First-principles data

Compound; Symmetry; Case; Theory; Remark; Result; lab value
Bi2S3; R-3m, No. 166; +1.5% biaxial strain parallel to (0001); r2SCAN+D4; -; volume 26.7 Å³/atom; unstrained Bi2S3 (Pnma): volume = 24.91 Å³/atom (diffraction)
MgTe2Zn; P3m1, No. 156; -1% biaxial strain parallel to (0001); LDA; -; "energy relative to the unstrained cell 1.689 meV/atom; mean in-plane stress, positive in tension -0.924 GPa"; -
N2NbV; P-6m2, No. 187; -; MS2; -; density of states within about 0.2 eV of the Fermi level 0.119 states/eV per atom; -
SSeZn2; R3m, No. 160; -; PBEsol; -; volume 20.8 Å³/atom; -
CrO4W; P-42_1m, No. 113; -1.5% biaxial strain parallel to (110); PBEsol; -; "density of states within about 0.4 eV of the Fermi level 0.165 states/eV per atom; largest spin moment on one atom 1.225 μB; energy relative to the unstrained cell 10.31 meV/atom; mean in-plane stress, positive in tension -10.45 GPa"; -
HfO6Sr2Ti; Amm2, No. 38; uniaxial ε_[010] = -4.5%, ε_⊥ = 0; PBEsol; doubtful; "hole mass (harmonic mean over directions) 1.380 m_e; energy relative to the unstrained cell 25.97 meV/atom"; -
zinc-blende CdTe; -; -; PBE+D3(BJ); -; volume 35.1 Å³/atom; volume = 34.01 Å³/atom (diffraction)
LaNaO6Zr2; Cmmm, No. 65; -; MACE-MPA-0 (machine-learned potential); -; bulk modulus 149 GPa; -